Calculated properties

Crystal, Space group, System, measured, Method, Remark, Result
trigonal InN3Sc2, P-3m1, "Cd(In) defect, 1 out of 8", -, DFT-r2SCAN, -, a 3.237 Å; cell parameter along the c axis 15.64 Å; ⟨d⟩ from the doped site to its 6 NNs 2.382 Å; change in average atomic volume 0.278 %
monoclinic Cl6Mg2Zn, C2/m, "nanosheet, number of layers: 1", -, DFT (LDA), -, cleavage energy 0.15 J/m²
Hf2TiCN2, I4/mmm, -, -, r²SCAN+SOC, -, atomic volume 11.3 Å3/atom
orthorhombic O8Si3Sn, Cmmm, "F(O) defect (next to 3 Si), 1 out of 32", -, DFT-PBEsol, -, substitution energy 2.05 eV
rhombohedral Bi2MgNi2Ti, R3m, -, -, DFT-PBEsol, -, incompressibility 97 GPa
tetragonal C2Ge5Si, P-42m, -, -, DFT-PBE, -, aggregate compressional wave velocity VP 6.103 km/s; vt (polycrystal) 3.659 km/s; Debye temperature (elastic) 466.6 K
Cd2SeTe, P3m1, "(11-20) surface, 6.6 Å film", -, HSEsol, -, EA 3.59 eV
Na6SO5, P3, -, -, DFT-r2SCAN, -, atomic volume 13.8 Å3/atom
hexagonal MoS8W3, P-6m2, "Sc(W) defect (site 2 of 2), 1 out of 12", "Mo0.25W0.75S2 (alloy, P63/mmc): optical gap 1.9 eV (1 layer, reflectance contrast at room temperature)", GFN1-xTB (tight binding), -, calculated max. energy gap near EF 0.215 eV; calculated HOMO-LUMO energy gap ΔEHL 0.000 eV
tetragonal BrClTi, P4/nmm, "(100) slab, film thickness 11.0 Å", -, WC, -, magnetic moment 0.67 Bohr magnetons per atom
tetragonal NbO4Ti, I-4m2, "(100) slab, film thickness 5.9 Å", -, DFT-r2SCAN, -, E_vac − EF 3.71 eV
TiNbCo4, F-43m, "neutral Co-on-Nb antisite, 24-atom cell", -, DFT-r2SCAN, -, average DOS within approximately ±0.4 eV of the Fermi level 1.079 states/eV per atom; spin polarization around the Fermi energy -23.31 %; maximum site-projected spin moment 1.784 Bohr magnetons
rhombohedral diantimony tritelluride (Sb2Te3), R-3m, "nanosheet, thickness of 3 layers", bulk Sb2Te3 (R-3m): band gap 0.3 eV (300 K), DFT-HSE06, -, calculated Eg 0.43 eV
tetragonal GeMg4Si, P4/mmm, -, -, DFT (LDA), -, a 4.441 Å; cell parameter along the c axis 6.274 Å; density 2.656 g cm⁻³; average distance from each atom to its closest neighbor 2.717 Å; minimum interatomic distance 2.716 Å
Sm-type elemental lithium, -, "(11-20) slab, film thickness 6.1 Å", -, DFT-PBEsol, -, average distance from each atom to its closest neighbor 2.964 Å; slab thickness between the outermost nuclei 4.835 Å; minimum interatomic distance 2.906 Å
tetragonal GeMgMn, P4/nmm, "(001) slab, film thickness 19.3 Å", -, DFT-r2SCAN, doubtful, spin polarization around the Fermi energy -7.63 %